Crystal, Symmetry, Case, Method, Remark, ΔH_f [eV per atom], expt.
triiron silicide, "Fm-3m, #225", -, r²SCAN+D3, -, -0.24, formation enthalpy = -93.8 kJ/mol (298 K)
Cu2CdSiS4, Pmn21, -, r²SCAN0, -, -0.75, -
CdMoTeO6, P-421m, -, r²SCAN+D3, D3 may have made this false, -1.67, -
L21 Ni2NbAl, -, -, vdW-DF2, -, -0.44, -
cubic lanthanum oxide, "Ia-3, #206", -, LDA, -, -3.70, La2O3 (P-3m1): formation enthalpy = -1794.1 kJ/mol (298 K)
dolomite calcium magnesium carbonate, "R-3, #148", -, HSEsol, -, -2.31, "formation enthalpy = -2329 kJ/mol (dolomite, 298 K)"
Fe2P-type palladium silicide, -, r2SCAN-optimized structure, RPA, -, -0.68, formation enthalpy = -240 kJ/mol (298 K)
Cs2PdSe8, "I41/acd, #142", -, r²SCAN0, -, -0.64, -
olivine-type Mg2GeSe4, -, -, PBE+D3, -, -0.85, -
rock-salt cesium fluoride, "Fm-3m, #225", -, revPBE+D3, -, -2.68, formation enthalpy = -553 kJ/mol (298 K)
orthorhombic dicobalt silicide, -, -, optB86b-vdW, -, -0.44, "formation enthalpy = -27.6 kcal/mol (Co2Si type, orthorhombic)"
AgCd2GaS4, Pmn21, -, optB88-vdW, -, -0.61, -
gallium trichloride, "C2/m, #12", -, PBE0, -, -1.25, "formation enthalpy = -525 kJ/mol (298 K, thermochemical tables)"
KCu4AsS4, "P21, #4", -, RPBE, it relaxed far from the starting structure, -0.34, -
YNiAl, "P-62m, #189", -, r²SCANh, -, -0.60, -
Ba3Er2P4S16, "Pbcn, #60", -, vdW-DF2, -, -1.26, -